crystal & space group & functional & volume per atom [Å3/atom] & experiment \\
\hline
ruthenium aluminide & P-6m2 & rSCAN & 14 & RuAl (Pm-3m): volume = 13.39 Å³/atom (diffraction) \\